When CdGeAs2 (I-42d) is measured, the bulk modulus is 69.7 GPa. Within B3LYP, chalcopyrite CdGeAs2 is found to have a bulk modulus of 52 GPa.
Experimentally, ZrB12 (Fm-3m) has a bulk modulus of 234 GPa (from elastic constants measured at low temperature). Within rVV10, ZrB12 [Fm-3m] is found to have a bulk modulus of 230 GPa.
Experimentally, WBaO4 (I41/a) has a bulk modulus of 52 GPa (scheelite, 300 K, powder x-ray diffraction under pressure). scheelite-type WBaO4 was studied in LAK, where its bulk modulus equals 68 GPa.
Within revTPSS, Cs2W3O12Te [P63] is found to have a bulk modulus of 48 GPa.
Measurements on WZnO4 (P2/c) find a bulk modulus of 145 GPa (wolframite). WZnO4 [P2/c] was studied in PBE+U, Reuss's bound, as under hydrostatic pressure, where its bulk modulus equals 129 GPa.
Experimentally, Ta (Im-3m) has a bulk modulus of 200 GPa (300 K). Ta [Im-3m] was studied in PET-OMat, Reuss's bound at 300 K, on a structure that the potential relaxed and DFT didn't, where its bulk modulus equals 183 GPa.
Experiment gives CoTi (Pm-3m) a bulk modulus of 154 GPa. Within r2SCAN, CsCl-type CoTi is found to have a bulk modulus of 161 GPa.
In experiments on Dy (P63/mmc), the bulk modulus is 40.5 GPa (α, hcp, 300 K). α-Dy was studied in LDA, where its bulk modulus equals 47 GPa.
Within PBEsol, chalcopyrite ZnSnAs2 [I-42d] is found to have a bulk modulus of 61 GPa.
Within LAK, L12 Rh3Zr is found to have a bulk modulus of 195 GPa.
Within revTPSS, BaB6 [Pm-3m] is found to have a bulk modulus of 148 GPa.
Experiment gives NiFe2O4 (Fd-3m) a bulk modulus of 187.7 GPa (polycrystal, 298 K, adiabatic). Within HSE06, inverse spinel NiFe2O4 [Imma] is found to have a bulk modulus of 200 GPa.